Computed values

crystal & space group & case & theory & calculated E$_{g}$^dir [eV] & observed \\
\hline
rhombohedral ordered InP$_{0.5}$As$_{0.5}$ & R3m, no. 160 & - & r2SCAN meta-GGA & 0.275 & - \\
cubic BAs & F-43m & (110) surface, 10.2 Å film & r²SCAN+D3(BJ) & 1.905 & bulk BAs (zinc blende, F-43m): smallest direct gap 4.12 eV (300 K, spectroscopic ellipsometry) \\